Relaxed structures from a DFT study of interstitial Ti in C (Fd-3m)

They can include metastable forms and reference structures, such as a clean host or a free molecule. Learned potentials proposed many of the starting structures, and made any amorphous part.

A periodic cell (C128Ti, charge +4), relaxed in r2SCAN with forces of up to 0.32 eV/Å left:
129
Lattice="7.1195 -7.1195 0 7.1195 0 7.1195 0 -7.1195 7.1195" pbc="T T T"
C 3.114 -2.226 1.334
C 1.337 -0.451 1.334
C 6.689 -5.791 1.361
C 4.892 -3.996 1.358
C 7.565 -8.453 2.226
C 5.785 -6.678 2.236
C 4.003 -4.896 2.235
C 2.229 -3.117 2.226
C 3.05 -0.513 3.048
C 6.674 -7.564 3.115
C 4.896 -5.787 3.12
C 8.43 -5.791 3.101
C 3.119 -4.007 3.116
C 6.672 -4.008 3.117
C 4.891 -2.25 3.104
C 1.336 -2.227 3.11
C 7.588 -10.213 4.008
C 9.322 -8.478 4.008
C 5.785 -8.444 4.002
C 4.005 -6.675 4.005
C 7.553 -6.677 4.003
C 2.237 -4.895 4.003
C 5.782 -4.897 4.005
C 4.003 -3.127 4.005
C 6.688 -9.32 4.888
C 4.896 -7.559 4.893
C 8.43 -7.578 4.889
C 3.123 -5.785 4.894
C 6.669 -5.785 4.893
C 10.02 -5.784 4.893
C 1.36 -3.994 4.89
C 4.896 -4.012 4.894
C 8.43 -3.992 4.899
C 6.688 -2.251 4.899
C 3.105 -2.248 4.891
C 4.898 -0.651 4.898
C 7.614 -11.998 5.8
C 5.801 -10.184 5.799
C 9.346 -10.237 5.787
C 7.561 -8.453 5.787
C 11.107 -8.503 5.802
C 4.003 -8.443 5.783
C 2.237 -6.677 5.784
C 5.783 -6.673 5.782
C 9.294 -6.692 5.8
C 4.005 -4.895 5.783
C 7.553 -4.894 5.785
C 5.785 -3.127 5.786
C 6.676 -11.124 6.674
C 4.891 -9.321 6.684
C 8.454 -9.346 6.673
C 3.118 -7.564 6.672
C 6.673 -7.562 6.671
C 10.232 -7.568 6.678
C 1.361 -5.79 6.685
C 4.896 -5.785 6.667
C 8.431 -5.781 6.687
C 3.117 -4.008 6.672
C 6.674 -4.007 6.671
C 10.171 -3.939 6.739
C 4.901 -2.25 6.688
C 8.456 -2.225 6.679
C 6.743 -0.511 6.739
C 12.024 -5.793 6.876
C 7.588 -13.791 7.587
C 5.801 -12 7.615
C 9.345 -12.011 7.562
C 4.011 -10.214 7.585
C 7.565 -10.232 7.566
C 11.119 -10.237 7.562
C 2.229 -8.455 7.563
C 5.787 -8.453 7.56
C 9.338 -8.459 7.568
C 12.904 -8.478 7.587
C 4.004 -6.675 7.551
C 7.561 -6.678 7.561
C 11.108 -6.694 7.611
C 5.785 -4.893 7.551
C 9.323 -4.899 7.585
C 7.565 -3.118 7.562
C 4.892 -7.577 8.428
C 3.104 -5.789 8.429
C 6.687 -5.779 8.428
C 4.901 -3.993 8.429
C 8.454 -11.125 8.453
C 6.673 -9.345 8.454
C 10.235 -9.345 8.454
C 8.454 -7.563 8.455
C 12.02 -7.58 8.479
C 10.225 -5.782 8.476
C 8.456 -4 8.455
C 6.683 -2.226 8.454
C 9.323 -13.791 9.321
C 7.561 -12.011 9.346
C 11.105 -11.996 9.296
C 5.786 -10.237 9.346
C 9.337 -10.23 9.34
C 12.903 -10.213 9.321
C 4.011 -8.476 9.322
C 7.565 -8.458 9.34
C 11.118 -8.453 9.347
C 5.799 -6.69 9.293
C 9.346 -6.678 9.346
C 7.586 -4.899 9.322
C 4.897 -5.78 10.03
C 10.231 -11.12 10.23
C 8.454 -9.343 10.235
C 12.02 -9.321 10.22
C 6.675 -7.565 10.233
C 10.236 -7.563 10.236
C 8.479 -5.781 10.223
C 6.741 -3.941 10.17
C 10.99 -13.932 10.985
C 13.042 -11.881 10.999
C 9.293 -11.997 11.106
C 7.561 -10.237 11.12
C 11.107 -10.187 11.105
C 5.8 -8.506 11.109
C 9.346 -8.453 11.121
C 7.611 -6.69 11.109
Ti 11.995 -12.914 12.01
C 12.021 -10.926 12.007
C 10.224 -9.323 12.018
C 8.478 -7.576 12.018
C 6.868 -5.782 12.014
C 9.322 -10.213 12.9
C 7.587 -8.478 12.9
C 13.044 -13.924 13.039
C 10.995 -11.876 13.036

A periodic cell (C128Ti, charge +2), relaxed in r2SCAN with forces of up to 0.76 eV/Å left:
129
Lattice="7.1195 -7.1195 0 7.1195 0 7.1195 0 -7.1195 7.1195" pbc="T T T"
C 4.888 -4.023 1.331
C 3.131 -2.222 1.337
C 1.363 -0.449 1.347
C 6.7 -5.8 1.361
C 7.58 -8.451 2.226
C 5.786 -6.687 2.238
C 4.002 -4.906 2.227
C 2.24 -3.114 2.222
C 6.684 -7.563 3.115
C 4.896 -5.792 3.117
C 8.442 -5.781 3.107
C 3.124 -4.008 3.111
C 6.668 -4.011 3.112
C 1.366 -2.21 3.109
C 4.898 -2.238 3.112
C 3.109 -0.457 3.101
C 7.607 -10.203 3.986
C 9.351 -8.453 4.012
C 5.788 -8.441 3.991
C 4.003 -6.679 4.002
C 7.56 -6.675 4.005
C 2.237 -4.897 3.999
C 5.78 -4.9 4.004
C 4.006 -3.123 4.004
C 6.705 -9.317 4.879
C 4.896 -7.565 4.888
C 8.44 -7.577 4.899
C 3.122 -5.789 4.891
C 6.669 -5.788 4.893
C 10.041 -5.762 4.935
C 1.358 -3.999 4.88
C 4.896 -4.01 4.894
C 8.423 -3.991 4.889
C 3.112 -2.24 4.897
C 6.681 -2.237 4.901
C 4.907 -0.552 4.943
C 5.804 -10.201 5.737
C 7.609 -12.016 5.786
C 9.343 -10.241 5.781
C 4.003 -8.456 5.774
C 7.563 -8.454 5.78
C 11.102 -8.493 5.804
C 2.237 -6.682 5.783
C 5.78 -6.678 5.78
C 9.282 -6.706 5.809
C 4.005 -4.898 5.781
C 7.549 -4.896 5.785
C 5.783 -3.124 5.786
C 6.66 -11.15 6.648
C 4.89 -9.354 6.652
C 8.443 -9.358 6.667
C 3.126 -7.569 6.67
C 6.667 -7.57 6.669
C 10.216 -7.588 6.693
C 1.359 -5.799 6.682
C 4.896 -5.786 6.669
C 8.421 -5.794 6.692
C 3.115 -4.01 6.669
C 6.675 -4.007 6.672
C 10.138 -3.95 6.739
C 4.899 -2.245 6.686
C 8.464 -2.228 6.671
C 6.764 -0.535 6.748
C 12.104 -6.009 6.926
C 7.601 -13.809 7.593
C 5.795 -12.055 7.598
C 9.343 -12.017 7.558
C 4.002 -10.236 7.564
C 7.546 -10.248 7.552
C 11.116 -10.239 7.558
C 2.239 -8.457 7.564
C 5.778 -8.466 7.551
C 9.322 -8.472 7.568
C 12.915 -8.494 7.597
C 4.007 -6.676 7.557
C 7.546 -6.683 7.567
C 11.096 -6.746 7.645
C 5.783 -4.894 7.555
C 9.306 -4.907 7.595
C 7.572 -3.118 7.558
C 8.444 -11.131 8.443
C 6.663 -9.354 8.445
C 4.898 -7.569 8.442
C 3.112 -5.782 8.438
C 6.681 -5.778 8.443
C 4.9 -3.99 8.431
C 6.694 -2.225 8.447
C 10.226 -9.349 8.45
C 8.442 -7.571 8.456
C 12.008 -7.607 8.495
C 10.22 -5.799 8.476
C 8.464 -4.006 8.451
C 9.349 -13.785 9.344
C 7.563 -12.018 9.346
C 11.103 -11.993 9.303
C 5.78 -10.247 9.336
C 9.324 -10.233 9.33
C 12.918 -10.196 9.296
C 4.016 -8.458 9.341
C 7.55 -8.459 9.341
C 11.116 -8.457 9.342
C 5.791 -6.672 9.322
C 7.596 -4.886 9.312
C 9.334 -6.682 9.351
C 4.907 -5.733 10.122
C 6.777 -3.925 10.13
C 10.22 -11.109 10.215
C 8.443 -9.344 10.229
C 12.009 -9.303 10.189
C 6.668 -7.562 10.237
C 10.231 -7.567 10.233
C 8.468 -5.779 10.224
C 12.971 -11.756 10.894
C 11.08 -13.834 11.087
C 9.289 -11.992 11.105
C 7.548 -10.232 11.118
C 11.102 -10.16 11.054
C 5.791 -8.477 11.126
C 9.338 -8.454 11.119
C 7.593 -6.69 11.113
C 12.145 -10.864 11.758
C 10.226 -9.332 12.002
C 8.472 -7.579 12.019
C 6.848 -5.8 12.011
Ti 12.075 -12.678 12.21
C 9.312 -10.212 12.894
C 7.592 -8.483 12.912
C 10.763 -11.958 13.012
C 12.961 -14.006 13.132

A periodic cell (C128Ti, charge +2, net moment 2 μB), relaxed in r2SCAN with forces of up to 0.40 eV/Å left:
129
Lattice="7.1195 -7.1195 0 7.1195 0 7.1195 0 -7.1195 7.1195" pbc="T T T"
C 4.9 -3.999 1.345
C 3.113 -2.239 1.321
C 1.35 -0.451 1.348
C 6.718 -5.783 1.382
C 7.563 -8.461 2.232
C 5.797 -6.678 2.244
C 4.009 -4.895 2.227
C 2.221 -3.123 2.226
C 3.055 -0.524 3.021
C 6.68 -7.566 3.123
C 4.9 -5.785 3.118
C 8.445 -5.783 3.108
C 3.115 -4.016 3.111
C 6.678 -4.004 3.112
C 4.901 -2.273 3.071
C 1.326 -2.236 3.116
C 7.567 -10.234 4.011
C 9.326 -8.474 3.994
C 5.784 -8.449 4.006
C 4.006 -6.672 4.004
C 7.562 -6.67 4.005
C 2.229 -4.898 4.005
C 5.785 -4.894 4.003
C 4.003 -3.134 3.991
C 4.819 -0.702 4.705
C 6.678 -9.336 4.893
C 4.896 -7.559 4.893
C 8.453 -7.556 4.886
C 3.12 -5.785 4.894
C 6.672 -5.78 4.894
C 1.353 -3.997 4.898
C 4.896 -4.01 4.89
C 8.408 -3.962 4.889
C 3.097 -2.254 4.88
C 6.682 -2.236 4.891
C 9.979 -5.592 4.976
C 7.614 -11.986 5.807
C 5.782 -10.21 5.795
C 9.347 -10.237 5.78
C 11.11 -8.496 5.751
C 4.002 -8.445 5.781
C 7.568 -8.448 5.78
C 2.234 -6.673 5.787
C 5.785 -6.672 5.78
C 9.303 -6.641 5.796
C 4.007 -4.895 5.781
C 7.546 -4.882 5.786
C 5.784 -3.119 5.779
C 10.261 -7.539 6.648
C 6.686 -11.113 6.684
C 4.891 -9.335 6.677
C 8.466 -9.334 6.665
C 3.117 -7.564 6.671
C 6.678 -7.561 6.667
C 1.365 -5.783 6.693
C 4.896 -5.785 6.668
C 8.426 -5.771 6.695
C 3.122 -4.004 6.67
C 6.666 -4.001 6.675
C 10.16 -3.915 6.735
C 4.904 -2.23 6.665
C 8.442 -2.211 6.678
C 6.764 -0.507 6.75
C 12.202 -5.862 6.929
C 5.79 -8.457 7.55
C 9.358 -8.44 7.549
C 7.617 -13.801 7.612
C 5.833 -11.984 7.639
C 9.356 -12.008 7.567
C 4.001 -10.22 7.576
C 7.577 -10.221 7.561
C 11.126 -10.23 7.556
C 2.225 -8.455 7.563
C 12.913 -8.476 7.585
C 4.006 -6.678 7.553
C 7.561 -6.672 7.562
C 11.157 -6.689 7.605
C 5.783 -4.896 7.558
C 9.324 -4.885 7.583
C 7.559 -3.118 7.568
C 6.681 -9.343 8.445
C 10.244 -9.334 8.443
C 4.899 -7.584 8.423
C 8.466 -7.556 8.444
C 3.112 -5.791 8.441
C 6.684 -5.788 8.438
C 4.895 -4.003 8.444
C 8.463 -11.118 8.452
C 12.03 -7.586 8.484
C 10.244 -5.778 8.457
C 8.445 -4.007 8.466
C 6.676 -2.238 8.464
C 9.333 -13.798 9.329
C 11.11 -12.017 9.319
C 5.788 -10.248 9.329
C 9.346 -10.221 9.331
C 12.896 -10.233 9.341
C 4 -8.503 9.291
C 7.577 -8.453 9.33
C 11.127 -8.454 9.348
C 5.812 -6.697 9.293
C 9.351 -6.671 9.339
C 7.565 -4.903 9.342
C 7.578 -12.01 9.356
C 4.895 -5.836 10.101
C 10.224 -11.114 10.223
C 8.457 -9.337 10.227
C 12.014 -9.33 10.226
C 6.687 -7.574 10.222
C 10.238 -7.558 10.232
C 8.463 -5.787 10.233
C 6.691 -3.99 10.219
C 4.015 -6.932 10.868
C 9.27 -11.966 11.093
C 12.953 -11.965 11.076
C 7.551 -10.22 11.119
C 11.101 -10.186 11.095
C 5.815 -8.53 11.073
C 9.342 -8.444 11.117
C 7.586 -6.687 11.129
C 11.965 -10.998 12.01
C 10.217 -9.317 12.012
C 8.467 -7.569 12.018
C 6.802 -5.779 12.066
Ti 11.853 -13.069 12.165
C 10.87 -11.766 12.897
C 9.296 -10.183 12.908
C 7.578 -8.466 12.907
C 13.154 -13.785 13.164

A periodic cell (C128Ti), relaxed in r2SCAN with forces of up to 0.61 eV/Å left:
129
Lattice="7.1195 -7.1195 0 7.1195 0 7.1195 0 -7.1195 7.1195" pbc="T T T"
C 4.905 -3.996 1.342
C 3.116 -2.242 1.318
C 1.353 -0.448 1.349
C 6.723 -5.77 1.384
C 7.562 -8.461 2.231
C 5.8 -6.675 2.242
C 4.013 -4.894 2.224
C 2.219 -3.123 2.226
C 3.049 -0.516 3.017
C 6.68 -7.565 3.124
C 4.902 -5.784 3.117
C 8.45 -5.778 3.106
C 3.116 -4.015 3.11
C 6.68 -4.001 3.111
C 4.911 -2.275 3.066
C 1.322 -2.238 3.118
C 7.56 -10.239 4.012
C 5.783 -8.452 4.006
C 9.323 -8.47 3.989
C 4.007 -6.671 4.003
C 7.565 -6.667 4.003
C 2.227 -4.896 4.005
C 5.787 -4.893 4.001
C 4.004 -3.132 3.989
C 4.794 -0.709 4.633
C 6.673 -9.341 4.897
C 4.896 -7.561 4.893
C 8.462 -7.545 4.886
C 3.12 -5.784 4.894
C 6.673 -5.779 4.893
C 1.348 -3.999 4.902
C 4.897 -4.008 4.887
C 8.408 -3.958 4.878
C 3.093 -2.253 4.881
C 6.685 -2.232 4.885
C 9.977 -5.528 4.998
C 11.113 -8.491 5.722
C 7.608 -11.987 5.806
C 5.77 -10.222 5.794
C 9.344 -10.237 5.775
C 4.001 -8.447 5.781
C 7.571 -8.443 5.777
C 2.233 -6.673 5.788
C 5.785 -6.672 5.78
C 9.309 -6.615 5.795
C 4.008 -4.894 5.78
C 7.548 -4.88 5.784
C 5.785 -3.114 5.775
C 10.275 -7.527 6.634
C 6.687 -11.109 6.688
C 4.889 -9.338 6.676
C 8.47 -9.33 6.662
C 3.117 -7.565 6.673
C 6.679 -7.561 6.667
C 1.364 -5.784 6.694
C 4.897 -5.785 6.669
C 8.428 -5.773 6.696
C 3.122 -4.003 6.669
C 6.667 -4 6.673
C 10.166 -3.912 6.739
C 4.904 -2.22 6.654
C 8.44 -2.208 6.675
C 6.77 -0.51 6.746
C 12.271 -5.884 6.936
C 5.789 -8.457 7.55
C 9.368 -8.431 7.539
C 7.621 -13.809 7.614
C 5.835 -11.973 7.643
C 9.358 -12.01 7.567
C 3.997 -10.223 7.576
C 7.579 -10.217 7.558
C 11.129 -10.228 7.551
C 2.224 -8.456 7.565
C 12.918 -8.476 7.58
C 4.007 -6.679 7.554
C 7.561 -6.668 7.563
C 11.184 -6.685 7.6
C 5.783 -4.896 7.56
C 9.328 -4.881 7.584
C 7.558 -3.118 7.569
C 6.685 -9.341 8.444
C 10.246 -9.33 8.438
C 4.898 -7.585 8.426
C 8.471 -7.554 8.439
C 3.113 -5.793 8.446
C 6.683 -5.792 8.441
C 10.255 -5.777 8.449
C 4.893 -4.007 8.448
C 8.464 -11.116 8.451
C 12.028 -7.588 8.482
C 8.443 -4.01 8.469
C 6.672 -2.24 8.466
C 9.331 -13.803 9.331
C 11.112 -12.027 9.33
C 5.788 -10.249 9.324
C 9.349 -10.22 9.326
C 12.895 -10.238 9.346
C 3.991 -8.505 9.287
C 11.131 -8.454 9.346
C 7.581 -8.448 9.328
C 5.813 -6.697 9.299
C 9.355 -6.669 9.337
C 7.56 -4.904 9.348
C 7.583 -12.01 9.359
C 4.897 -5.854 10.128
C 10.222 -11.114 10.218
C 8.458 -9.336 10.224
C 12.009 -9.332 10.225
C 6.691 -7.579 10.225
C 10.239 -7.559 10.231
C 8.46 -5.789 10.237
C 6.678 -4.003 10.232
C 4.047 -6.996 10.862
C 9.268 -11.965 11.083
C 12.932 -11.984 11.092
C 7.55 -10.217 11.119
C 11.102 -10.19 11.095
C 5.825 -8.535 11.072
C 9.341 -8.441 11.119
C 7.576 -6.686 11.139
C 11.944 -11.024 12.008
C 10.215 -9.317 12.012
C 8.462 -7.568 12.021
C 6.778 -5.781 12.085
Ti 11.816 -13.113 12.209
C 10.808 -11.759 12.861
C 9.294 -10.18 12.917
C 7.574 -8.467 12.911
C 13.16 -13.748 13.228

A periodic cell (C128Ti, charge -2), relaxed in r2SCAN with forces of up to 0.50 eV/Å left:
129
Lattice="7.1195 -7.1195 0 7.1195 0 7.1195 0 -7.1195 7.1195" pbc="T T T"
C 4.903 -3.998 1.338
C 3.109 -2.258 1.305
C 1.332 -0.448 1.335
C 6.708 -5.77 1.369
C 7.554 -8.462 2.223
C 5.794 -6.674 2.233
C 4.009 -4.896 2.223
C 2.214 -3.127 2.221
C 3.004 -0.551 3.016
C 6.677 -7.561 3.119
C 4.9 -5.784 3.115
C 8.449 -5.783 3.111
C 3.115 -4.015 3.109
C 6.678 -4.004 3.113
C 4.905 -2.275 3.067
C 1.326 -2.232 3.117
C 7.589 -10.211 4.003
C 9.307 -8.48 3.985
C 5.79 -8.446 4.007
C 4.008 -6.672 4.005
C 7.563 -6.671 4.005
C 2.231 -4.891 4.008
C 5.784 -4.893 4.004
C 4.002 -3.13 3.989
C 4.768 -0.667 4.635
C 6.697 -9.316 4.91
C 4.898 -7.561 4.896
C 8.454 -7.558 4.892
C 3.12 -5.783 4.896
C 6.672 -5.782 4.895
C 1.367 -3.983 4.908
C 4.894 -4.006 4.89
C 8.413 -3.971 4.881
C 3.096 -2.246 4.884
C 6.674 -2.225 4.88
C 9.981 -5.611 5.02
C 11.108 -8.474 5.717
C 7.645 -11.971 5.832
C 5.798 -10.174 5.83
C 9.354 -10.23 5.782
C 4.005 -8.45 5.785
C 7.578 -8.436 5.783
C 2.231 -6.671 5.789
C 5.785 -6.673 5.785
C 9.295 -6.65 5.799
C 4.008 -4.894 5.785
C 7.546 -4.887 5.789
C 5.781 -3.112 5.777
C 10.261 -7.54 6.643
C 6.7 -11.092 6.707
C 4.899 -9.332 6.689
C 8.474 -9.33 6.675
C 3.115 -7.568 6.668
C 6.679 -7.563 6.675
C 1.371 -5.773 6.701
C 4.894 -5.789 6.674
C 8.421 -5.789 6.7
C 3.124 -4.002 6.678
C 6.661 -4.005 6.676
C 10.174 -3.941 6.724
C 4.895 -2.217 6.652
C 8.437 -2.213 6.665
C 6.732 -0.47 6.709
C 12.206 -5.854 6.879
C 5.785 -8.467 7.549
C 7.601 -13.803 7.595
C 5.818 -11.978 7.625
C 9.356 -12.017 7.571
C 3.998 -10.234 7.565
C 7.586 -10.217 7.577
C 11.134 -10.236 7.565
C 2.216 -8.46 7.556
C 12.909 -8.462 7.562
C 9.368 -8.438 7.553
C 4.002 -6.689 7.553
C 7.553 -6.668 7.576
C 11.171 -6.682 7.586
C 5.781 -4.903 7.571
C 9.319 -4.888 7.587
C 7.552 -3.118 7.565
C 4.905 -7.611 8.408
C 3.097 -5.796 8.439
C 8.473 -11.12 8.465
C 6.686 -9.341 8.455
C 10.249 -9.341 8.452
C 8.466 -7.56 8.451
C 12.02 -7.579 8.47
C 6.671 -5.8 8.458
C 10.247 -5.783 8.451
C 4.893 -4.031 8.469
C 8.437 -4.017 8.467
C 6.663 -2.234 8.455
C 9.311 -13.815 9.324
C 11.107 -12.084 9.333
C 5.785 -10.252 9.327
C 12.902 -10.243 9.349
C 3.975 -8.522 9.278
C 7.579 -8.45 9.345
C 11.136 -8.453 9.345
C 5.793 -6.725 9.286
C 9.35 -6.669 9.344
C 7.579 -12.014 9.36
C 9.365 -10.236 9.351
C 7.552 -4.9 9.353
C 4.762 -6.054 10.026
C 10.25 -11.144 10.246
C 8.463 -9.342 10.234
C 12.015 -9.329 10.224
C 6.681 -7.57 10.229
C 10.24 -7.561 10.233
C 8.456 -5.783 10.239
C 6.707 -3.979 10.239
C 4.022 -7.022 10.79
C 9.278 -11.987 11.117
C 7.549 -10.22 11.125
C 11.144 -10.197 11.114
C 5.799 -8.519 11.075
C 9.345 -8.446 11.126
C 7.567 -6.657 11.143
C 13.079 -11.763 11.275
Ti 11.9 -12.972 11.985
C 12.116 -10.932 11.996
C 10.232 -9.331 12.014
C 8.455 -7.559 12.017
C 6.819 -5.709 12.108
C 10.809 -11.888 12.918
C 9.307 -10.197 12.91
C 7.561 -8.457 12.902
C 13.119 -13.684 13.168

A periodic cell (C128Ti, charge -1, net moment 1 μB), relaxed in r2SCAN with forces of up to 0.73 eV/Å left:
129
Lattice="7.1195 -7.1195 0 7.1195 0 7.1195 0 -7.1195 7.1195" pbc="T T T"
C 4.903 -3.996 1.345
C 3.107 -2.255 1.307
C 1.331 -0.45 1.335
C 6.71 -5.773 1.373
C 7.553 -8.462 2.226
C 5.794 -6.673 2.236
C 4.009 -4.894 2.226
C 2.213 -3.126 2.224
C 3.002 -0.553 3.004
C 6.678 -7.562 3.121
C 4.901 -5.784 3.118
C 8.455 -5.785 3.114
C 3.114 -4.014 3.111
C 6.681 -4.004 3.115
C 4.906 -2.279 3.064
C 1.32 -2.235 3.118
C 7.581 -10.216 4.009
C 9.307 -8.479 3.984
C 5.787 -8.446 4.008
C 4.006 -6.67 4.005
C 7.566 -6.668 4.006
C 2.229 -4.892 4.009
C 5.786 -4.893 4.005
C 4.001 -3.132 3.989
C 4.754 -0.705 4.623
C 6.688 -9.322 4.905
C 4.897 -7.559 4.895
C 8.462 -7.548 4.889
C 3.119 -5.783 4.896
C 6.674 -5.78 4.895
C 1.363 -3.985 4.91
C 4.895 -4.006 4.891
C 8.42 -3.971 4.885
C 3.089 -2.251 4.884
C 6.679 -2.229 4.883
C 10.029 -5.584 5.018
C 11.102 -8.484 5.718
C 7.642 -11.969 5.836
C 5.787 -10.183 5.823
C 9.351 -10.232 5.782
C 4.003 -8.447 5.783
C 7.577 -8.434 5.784
C 2.23 -6.671 5.789
C 5.785 -6.67 5.784
C 9.316 -6.629 5.802
C 4.008 -4.894 5.784
C 7.55 -4.884 5.788
C 5.783 -3.112 5.777
C 10.263 -7.537 6.642
C 6.697 -11.094 6.705
C 4.896 -9.328 6.687
C 8.473 -9.328 6.672
C 3.113 -7.568 6.668
C 6.681 -7.558 6.673
C 1.37 -5.774 6.702
C 4.894 -5.787 6.673
C 8.43 -5.78 6.698
C 3.124 -4.002 6.676
C 6.663 -4.003 6.675
C 10.188 -3.935 6.731
C 4.895 -2.217 6.652
C 8.438 -2.213 6.67
C 6.737 -0.473 6.721
C 12.192 -5.833 6.874
C 5.788 -8.462 7.547
C 4 -6.688 7.549
C 7.602 -13.803 7.6
C 5.819 -11.973 7.631
C 9.355 -12.014 7.569
C 3.998 -10.227 7.574
C 7.584 -10.213 7.576
C 11.132 -10.234 7.563
C 2.216 -8.46 7.558
C 12.908 -8.462 7.566
C 9.367 -8.435 7.551
C 7.56 -6.665 7.572
C 11.165 -6.678 7.586
C 5.782 -4.9 7.567
C 9.327 -4.885 7.586
C 7.552 -3.118 7.567
C 10.247 -9.337 8.449
C 4.9 -7.608 8.406
C 8.467 -7.556 8.449
C 3.091 -5.797 8.433
C 8.47 -11.118 8.462
C 6.685 -9.339 8.455
C 12.023 -7.576 8.471
C 6.676 -5.795 8.453
C 10.247 -5.78 8.454
C 4.891 -4.027 8.464
C 8.438 -4.013 8.468
C 6.663 -2.236 8.459
C 9.309 -13.816 9.321
C 11.097 -12.071 9.323
C 5.788 -10.253 9.328
C 9.36 -10.23 9.345
C 3.976 -8.524 9.275
C 11.132 -8.451 9.346
C 7.579 -8.447 9.343
C 5.798 -6.718 9.28
C 9.35 -6.667 9.344
C 7.581 -12.012 9.361
C 12.897 -10.243 9.353
C 7.553 -4.899 9.357
C 4.753 -6.035 10.01
C 10.241 -11.136 10.237
C 8.462 -9.339 10.234
C 12.014 -9.331 10.228
C 6.68 -7.57 10.231
C 10.239 -7.558 10.233
C 8.457 -5.783 10.24
C 6.696 -3.982 10.249
C 4.024 -7.039 10.78
C 9.293 -11.982 11.117
C 7.555 -10.222 11.126
C 11.126 -10.196 11.111
C 5.805 -8.532 11.074
C 9.343 -8.443 11.125
C 7.573 -6.662 11.144
C 13.061 -11.829 11.255
Ti 11.912 -13.06 11.991
C 12.028 -10.974 12.035
C 10.225 -9.325 12.014
C 8.456 -7.561 12.018
C 6.823 -5.714 12.112
C 10.891 -11.825 12.907
C 9.309 -10.196 12.913
C 7.563 -8.456 12.905
C 13.131 -13.692 13.17

A periodic cell (C128Ti, charge +1, net moment 1 μB), relaxed in r2SCAN with forces of up to 0.47 eV/Å left:
129
Lattice="7.1195 -7.1195 0 7.1195 0 7.1195 0 -7.1195 7.1195" pbc="T T T"
C 4.901 -3.995 1.346
C 3.112 -2.24 1.319
C 1.347 -0.446 1.347
C 6.719 -5.777 1.382
C 7.56 -8.459 2.231
C 5.798 -6.675 2.242
C 4.01 -4.894 2.227
C 2.219 -3.123 2.227
C 3.041 -0.522 3.014
C 6.68 -7.564 3.124
C 4.901 -5.784 3.118
C 8.451 -5.779 3.111
C 3.116 -4.015 3.112
C 6.68 -4.003 3.113
C 4.91 -2.276 3.066
C 1.321 -2.238 3.115
C 7.562 -10.236 4.01
C 5.784 -8.45 4.006
C 9.319 -8.475 3.989
C 4.007 -6.672 4.003
C 7.565 -6.668 4.005
C 2.228 -4.897 4.005
C 5.787 -4.893 4.003
C 4.004 -3.134 3.989
C 4.789 -0.724 4.635
C 6.676 -9.338 4.895
C 4.897 -7.56 4.894
C 8.458 -7.551 4.885
C 3.121 -5.784 4.894
C 6.673 -5.779 4.894
C 1.35 -3.997 4.898
C 4.897 -4.008 4.889
C 8.411 -3.959 4.886
C 3.09 -2.257 4.88
C 6.688 -2.233 4.887
C 9.994 -5.561 4.995
C 11.107 -8.498 5.729
C 7.612 -11.983 5.805
C 5.778 -10.215 5.795
C 9.343 -10.238 5.777
C 4.002 -8.445 5.782
C 7.571 -8.445 5.779
C 2.234 -6.672 5.787
C 5.785 -6.671 5.781
C 9.31 -6.628 5.795
C 4.008 -4.894 5.782
C 7.548 -4.88 5.785
C 5.786 -3.114 5.776
C 10.269 -7.534 6.639
C 6.688 -11.11 6.685
C 4.89 -9.336 6.677
C 8.469 -9.332 6.665
C 3.118 -7.563 6.673
C 6.68 -7.56 6.668
C 1.364 -5.782 6.693
C 4.896 -5.784 6.67
C 8.429 -5.77 6.695
C 3.122 -4.002 6.67
C 6.665 -4.001 6.674
C 10.161 -3.908 6.741
C 4.902 -2.222 6.655
C 8.44 -2.206 6.678
C 6.759 -0.495 6.745
C 12.206 -5.845 6.928
C 5.79 -8.457 7.55
C 9.365 -8.435 7.544
C 7.614 -13.802 7.611
C 5.831 -11.976 7.643
C 9.358 -12.009 7.567
C 3.997 -10.218 7.579
C 7.579 -10.219 7.561
C 11.128 -10.228 7.554
C 2.223 -8.452 7.564
C 12.913 -8.471 7.578
C 4.007 -6.678 7.556
C 7.564 -6.669 7.561
C 11.164 -6.684 7.602
C 5.783 -4.896 7.561
C 9.323 -4.881 7.586
C 7.555 -3.115 7.568
C 6.684 -9.343 8.445
C 10.245 -9.333 8.441
C 4.898 -7.586 8.425
C 8.469 -7.556 8.441
C 3.112 -5.793 8.447
C 6.685 -5.791 8.44
C 4.893 -4.007 8.448
C 8.465 -11.117 8.453
C 12.03 -7.584 8.48
C 10.246 -5.777 8.455
C 8.442 -4.005 8.468
C 6.672 -2.236 8.464
C 9.328 -13.802 9.331
C 11.113 -12.027 9.33
C 5.79 -10.25 9.326
C 9.349 -10.222 9.331
C 12.895 -10.236 9.344
C 3.993 -8.507 9.285
C 7.581 -8.452 9.329
C 11.129 -8.453 9.345
C 5.815 -6.7 9.295
C 9.352 -6.67 9.339
C 7.563 -4.903 9.345
C 7.581 -12.009 9.359
C 4.903 -5.851 10.118
C 10.226 -11.115 10.224
C 8.46 -9.337 10.227
C 12.012 -9.331 10.227
C 6.693 -7.58 10.223
C 10.239 -7.559 10.231
C 8.461 -5.788 10.235
C 6.683 -3.998 10.226
C 4.043 -7.017 10.861
C 9.276 -11.962 11.099
C 12.942 -11.982 11.082
C 7.554 -10.22 11.121
C 11.102 -10.19 11.099
C 5.83 -8.538 11.072
C 9.343 -8.442 11.119
C 7.584 -6.687 11.133
C 11.958 -11.016 12.016
C 10.217 -9.317 12.013
C 8.465 -7.567 12.02
C 6.793 -5.778 12.075
Ti 11.831 -13.106 12.182
C 10.862 -11.758 12.902
C 9.295 -10.179 12.913
C 7.574 -8.461 12.91
C 13.156 -13.753 13.17
